Crystal; Symmetry; System; Method; Remark; Result; lab value
AlInWO₆; P312, No. 149; -; r2SCAN-L; -; volume 10.6 Å3/atom; -
MgScTiCSn; Pmmm, No. 47; -; r²SCAN; -; "DOS near EF (about ±0.4 eV) 0.543 states/eV per atom; highest Gamma-point phonon wavenumber of the calculated cell 604.3 cm^-1; E_mix (ref. MgSc₂CSn and MgTi₂CSn, both P4/mmm) 22.04 meV per atom"; -
magnesium selenide (MgSe); R3m, No. 160; -; PET-MAD-S 1.6+D3(BJ) (machine-learned potential); without LO-TO splitting; maximum zone-center phonon frequency (no LO-TO splitting) 324 cm^-1; -
NbNi₂Ga; P4/mmm, No. 123; -; SevenNet-0 (machine-learned potential); -; lowest zone-center optical phonon frequency (negative if imaginary) 119.5 cm^-1; -
Zn3Si; Pmmm; -; r²SCAN; -; "DOS near EF (about ±0.2 eV) 0.281 states/eV per atom; average vF 13.46 10⁵ m/s; directionally averaged bare plasma frequency 11.29 eV; ⟨ρλ⟩ (orientational average) 6.167 10⁻¹⁶ Ω m²"; -
ordered Mg₀.₈Zn₀.₂O; I4/mmm, No. 139; -; r²SCAN; -; hole eff. mass (directional harmonic avg.) 0.844 m0; -
CdSn2As2; R-3m; -; rVV10; -; volume 26.3 Å3/atom; -
ordered Sc₂Te₂.₅Se₀.₅; C2, No. 5; -; PET-OMAD-S (machine-learned potential); -; volume 28.3 Å3/atom; -
ordered Mg₀.₂₅Cd₀.₅Zn₀.₂₅S; Pm, No. 6; -; r2SCAN+D4; -; "lowest zone-center optical phonon frequency (negative if imaginary) 41.86 cm^-1; average electronic part of the relative permittivity 4.931; static refractive index n(0) averaged over directions 2.221"; -
ordered AlAs₀.₂₅Sb₀.₇₅; Pmm2, No. 25; -; r²SCAN; -; ΔEf -0.34 eV/atom; -
BaAu2GaGe; I-4m2; -2.25% biaxial strain in the (110) plane; GGA-PBEsol; without LO-TO splitting; maximum zone-center phonon frequency (no LO-TO splitting) 180 cm^-1; -
CdPbGe₂P₄; I4̄, No. 82; -; PET-OMAD-S (machine-learned potential); doubtful: the cell and its end members may not have kept one structure; E_mix (ref. CdGeP₂ and PbGeP₂, both I4̄2d) 64.30 meV per atom; -
KAsS₂; P3̄m1, No. 164; -; M11-L; -; "threshold energy for strong absorption (10 per micrometer) 2.064 eV; spectral reflectance at 589 nm 38.65 %; RI at 589 nm 4.222; k at 589 nm 0.509; RI at 193 nm 0.552; k at 193 nm 1.295"; -
ScVO2Br2; Pmm2; -; HISS; -; magnetic moment 0.33 Bohr magnetons per atom; -
Al₂B₃N₄As; Imm2, No. 44; -; PET-OMAD-S (machine-learned potential); without LO-TO splitting; maximum zone-center phonon frequency (no LO-TO splitting) 972 cm^-1; -
lithium sodium sulfate (NaLiSO₄); I4̄, No. 82; -; SCAN0; -; calculated direct band gap 8.870 eV; -
Sn3Pb2Si3; P3m1; on the lattice of Sn3Ge2Si3; PET-OMat-S (machine-learned potential); without LO-TO splitting; maximum zone-center phonon frequency (no LO-TO splitting) 372 cm^-1; -
AgBa₂TlI₆; R3, No. 146; -; PET-MAD-S 1.6 (machine-learned potential); -; volume 46.4 Å3/atom; -
ZrNbC₂; R3m, No. 160; -; RPA@r2SCAN; -; ΔEf -0.57 eV/atom; -
HgGaCl; P3m1; -; rev-vdW-DF2; -; "hole eff. mass (directional harmonic avg.) 0.567 m0; Hill-averaged shear modulus GH 4.18 GPa; Young's modulus (Voigt–Reuss–Hill average) 11.46 GPa; elastic tensor component C11 24.33 GPa; elastic tensor component C12 13.34 GPa"; -
CaYSi₂; Amm2, No. 38; -; r²SCAN; -; ΔEf -0.72 eV/atom; -
BaFe2Si2N; I4/mmm; -; r²SCAN; -; ΔEf -0.46 eV/atom; -
A15 Cr3Pt; Pm-3n; at 3 GPa; PET-MAD-S 1.6 (machine-learned potential); -; volume 12.4 Å3/atom; Cr3Pt (Pm-3n) at ambient pressure: volume = 13.08 Å³/atom (diffraction)
Hf₈Ag₂CuNi; I4/mmm, No. 139; -; SevenNet-l3i5 (machine-learned potential); -; incompressibility 115 GPa; -